First-principles data

Task: estimate the MS2 result for Ag1 Cd2 Ga1 S4 [Pmn2_1].
Answer: lattice constant a 8.172 Å, b-axis length 6.921 Å and cell length c 6.623 Å
Measurements on Ag1 Cd2 Ga1 S4 (Pmn21) find a = 8.139, b = 6.939, c = 6.601 Å (293 K, diffraction, on the paper's own axes).